Simulation summary

compound, symmetry, lab value, functional, V/N [Å³/atom]
RuPtRh4Co2Al8, P2/m, -, PET-OMat-S (machine-learned potential), 13.2
HfTiPd4, Cmmm, -, LDA, 15.3
HfZrV2Se8, C2/m, -, rVV10, 23.5
Mg3LaY2Zn6In3, C2, -, MACE-MPA-0 (machine-learned potential), 21.9
Fe2P-type Pd2Si, -, volume = 13.94 Å³/atom (diffraction), HSE06, 14.0
Nb2CrB2, P4/mbm, -, PBEsol, 11.2
Mo3S2Se3Te, Cm, -, r2SCAN+D3(BJ), 20.4
Ta3NbW8, Cm, -, r2SCAN, 16.5
PbFCl-type BaHCl, -, volume = 23.32 Å³/atom (diffraction), HSE06, 23.4
HfNb2B4, Immm, -, r2SCAN, 10.7
HfZrAuAg, P4mm, -, r2SCAN+SOC, 19.5
BaAgAuSnSe4, C2, -, r2SCAN, 29.3
SiGe, P-6m2, -, PBEsol, 21.4
Sc2Mo2BC2, P1, -, HSE06, 13.3
LiBa2Sr2B3N6, Fmmm, -, PBEsol, 15.5
InAl3Ga2PAs5, Cm, -, PET-OMat-S (machine-learned potential), 24.1
SrZnBiH, P3m1, -, r2SCAN, 22.5
SiO2, C2/m, SiO2 (P3221): volume = 12.55 Å³/atom (diffraction), PBEsol, 8.3
Ti3S4Te2, C2/m, -, HSE06+D3(BJ), 21.0
FrRbK2Cl4, P2/m, -, PBEsol, 34.8
CoCu5Al, R3m, -, r2SCAN, 11.9
SrCa5O6, C2/m, -, PBEsol, 14.1
Pb2Sn2MgCdSe6, C2, -, PBEsol, 25.4
TaMoN2, P2, -, r2SCAN, 10.4